Simulation summary

| Compound | Space group | System | Functional | Remark | Enthalpy of formation [eV/atom] | experimental value |
|---|---|---|---|---|---|---|
| Ti5Mo2C3N4 | Imm2 | - | GGA-PBEsol | - | -1.2 | - |
| orthorhombic ordered W0.5Mo0.5Si2 | Cmmm | - | RPBE | doubtful: it includes the strain energy of another functional's geometry | -0.4 | - |
| monoclinic ZnCd6STe6 | Cm | - | PET-OMat-S+D3(BJ) (machine-learned potential) | - | -0.4 | - |
| Pb2In2O5 | Ima2 | - | SevenNet-l3i5 (machine-learned potential) | - | -1.3 | - |
| tetragonal Al2YTiO6 | P4/mmm | - | r2SCAN+rVV10 | doubtful: it includes the strain energy of another functional's geometry | -3.1 | - |
| willemite-II Si3N4 | - | - | GGA-PBE | - | -0.9 | Si3N4 (β, P63): formation enthalpy = -827.8 kJ/mol |
| W3VSi8 | P2/m | - | PET-OMAD-S (machine-learned potential) | - | -0.5 | - |
| TlSe-type InTlS2 | I4/mcm | - | MACE-MPA-0 (machine-learned potential) | - | -0.5 | - |
| orthorhombic GaCu6Si | Pmm2 | - | PET-OMAD-S (machine-learned potential) | - | -0.1 | - |
| monoclinic VNbTaSi6 | P2 | - | GGA-PBE | - | -0.5 | - |
| NaCl-type NaH | - | - | GGA-PBEsol | - | -0.2 | formation enthalpy = -56.3 kJ/mol (rock-salt, 298 K) |
| sinoite (Si2N2O) | - | - | r²SCAN | - | -1.8 | formation enthalpy = -925 kJ/mol (sinoite, 298.15 K) |
| cubic SnZrSrCaO6 | F-43m | - | rVV10 | - | -2.9 | - |
| orthorhombic Ta2Au2P3Cl3 | Amm2 | - | revPBE | doubtful: it includes the strain energy of another functional's geometry | -0.3 | - |
| monoclinic Ga2InAs3 | Pm | Pm ordered phase, 44% dissimilar pairs | r²SCAN | - | -0.4 | - |
| hexagonal GeS | P6_3/mmc | - | rev-vdW-DF2 | - | -0.3 | GeS (orthorhombic, Pnma): formation enthalpy = -69 kJ/mol, or -0.358 eV/atom |
| W2Mg3 | Fmmm | - | RPBE | doubtful: it includes the strain energy of another functional's geometry | 0.4 | - |
| CuAl2-type Ta2Ni | I4/mcm | - | SevenNet-l3i5 (machine-learned potential) | - | -0.3 | - |
| orthorhombic PtIr3 | Imm2 | - | revTPSS | doubtful: it includes the strain energy of another functional's geometry | 0.2 | - |
| SnSi3C4 | Amm2 | - | GGA-PBEsol | - | 0.1 | - |
| tetragonal Al2RuWTi | I4mm | - | r²SCAN | - | -0.4 | - |
| cubic HfSrO3 | - | - | r²SCAN | doubtful: it includes the strain energy of another functional's geometry | -3.7 | HfSrO3 (Pnma): formation enthalpy = -1784 kJ/mol (298 K, Kubaschewski's thermochemical tables) |
| tetragonal MnLi7As4 | P-42m | - | GGA-PBE | - | -0.5 | - |
| tetragonal Sc2LuLaO6 | P4/mmm | - | GGA-PBEsol | - | -3.2 | - |